Simulation summary

Q: What does GW (G₀W₀@r²SCAN) give for CuGa3P2Se2 (P-4m2, No. 115)?
A: The computed electronic band gap is 1.62 eV.

Q: What does G₀W₀@r²SCAN, plus r²SCAN's shift by spin-orbit coupling give for Tl2Cu2SnS4 (Ibam, No. 72) (based on the r2SCAN crystal structure)?
A: The computed electronic band gap is 1.09 eV.
Experiment gives it a band gap of 1.4 eV (powder).

Task: estimate the r²SCAN+rVV10 result for 2H-PbI2 (P-3m1).
Answer: computed electronic band gap 2.58 eV
Measurements on it find a band gap of 2.55 eV.

Q: What does HSE06 give for RbLi4Cu3F12 (Im-3)?
A: The computed electronic band gap is 0.48 eV.

Q: What does HSE06 give for K2Os(OH)6 (P-1)?
A: The computed electronic band gap is 2.32 eV.

Q: What does HSE06 give for Ba2SrFeO6 (Fm-3m, No. 225)?
A: The computed electronic band gap is 0.31 eV.

Q: What does GW (G₀W₀@r²SCAN) give for Zr3Pd4Bi4 (I-42m, No. 121)?
A: The computed electronic band gap is 0.51 eV.

Q: What does GW (G₀W₀@r²SCAN) give for CaCu2O4 (I41/a)?
A: The computed electronic band gap is 1.74 eV.

Task: estimate the HSE06 result for Sr2NiO4 (Fd-3m, No. 227).
Answer: computed electronic band gap 0.78 eV

Task: estimate the GW (G₀W₀@HSE06) result for PbSnTe2 (P4/mmm, No. 123).
Answer: computed electronic band gap 0.38 eV

Task: estimate the GW (G₀W₀@HSE06) result for AgCuIn2Se4 (I-4, No. 82).
Answer: computed electronic band gap 1.11 eV
In the lab, AgCuIn2Se4 (alloy, I-42d) shows a band gap of 1.14 eV (film, optical absorption).

Q: What does GW (G₀W₀@HSE06) give for Cu3AsSe2S2 (C2, No. 5)?
A: The computed electronic band gap is 0.37 eV.

Q: What does HSE06 give for Na6CdF12 (R-3, No. 148)?
A: The computed electronic band gap is 0.17 eV.

Q: What does HSE06 give for HoVO3 (P2_1/c, No. 14) (remark: 4f levels left out)?
A: The computed electronic band gap is 2.79 eV.

Q: What does HSE06 give for Cs2KRhOF5 (I4mm)?
A: The computed electronic band gap is 2.06 eV.

Task: estimate the HSE06 result for NiZr6Cl15 (Im-3m).
Answer: computed electronic band gap 0.26 eV